{"formula": "Ba7In3O2", "sg": "P2/m", "xc": "r²SCAN", "length of lattice vector a [Å]": 5.409, "unit-cell parameter b [Å]": 5.585, "lattice constant c [Å]": 13.58}
{"formula": "Ba5CaO6", "sg": "C2/m", "xc": "r²SCAN", "average volume per atom [Å³/atom]": 20.0}
{"formula": "Mo2NbSe2Te4", "sg": "P3m1", "case": "substitutional I impurity at the Te site (site 3 of 4), substituted fraction x = 1/16", "xc": "rev-vdW-DF2", "remark": "doubtful: it includes the strain energy of another functional's geometry", "ΔE_sub [eV]": 0.22}
{"formula": "CoF6Li2Na", "sg": "R3", "xc": "PBEsol+DMFT", "largest long-lived d-shell local moment in the paramagnetic state [μ_B]": 3.820, "largest instantaneous d-shell magnetic moment [μ_B]": 3.841}
{"formula": "Sr2Zn2GeSn", "sg": "P-6m2", "case": "Al substituting for Ge, 1 in 4", "xc": "optB88-vdW", "DOS within ~0.4 eV of EF [states/eV per atom]": 0.326}
{"formula": "Mo3TaW5", "sg": "P-1", "case": "neutral Mo vacancy (site 1 of 4), 36-site supercell, all Δμ = 0 relative to the elemental phases", "xc": "r²SCAN", "energy of formation [eV]": 4.19}
{"formula": "Cu2ZnI4", "sg": "I-42m", "xc": "r²SCAN", "calculated widest band gap in the vicinity of the Fermi level [eV]": 2.133, "calculated energy gap between occupied and unoccupied states [eV]": 2.133, "experimental value": "Cu2ZnI4 (I-42m): band gap 3.1 eV (film, optical absorption)"}
{"formula": "AgAu2Sn", "sg": "P4/mmm", "case": "neutral Au vacancy, calculated in a cell of 32 atoms", "xc": "PBEsol", "DOS within ~0.4 eV of EF [states/eV per atom]": 0.306}
{"formula": "Ba2PdSr", "sg": "Immm", "xc": "PBEsol", "formation energy from the elements [eV per atom]": -0.33}
{"formula": "Ge4LaNi2Y", "sg": "C2", "xc": "HSE12s", "DOS within ~0.4 eV of EF [states/eV per atom]": 0.330}
{"formula": "Mn3Sn", "sg": "P63/mmc", "case": "Cd substituting for Sn, 1 in 6", "xc": "PBEsol", "length of lattice vector a [Å]": 5.367, "lattice constant c [Å]": 4.236, "avg. dopant–NN distance (12 neighbors) [Å]": 2.703, "atomic volume change ΔΩ/Ω0 [%]": -0.253}
{"formula": "ordered LaIn0.5Ga0.5", "sg": "Fm-3m", "xc": "PET-OMat-S (machine-learned potential)", "min. optical phonon freq. at Γ (imag. as negative) [cm⁻¹]": 97.28}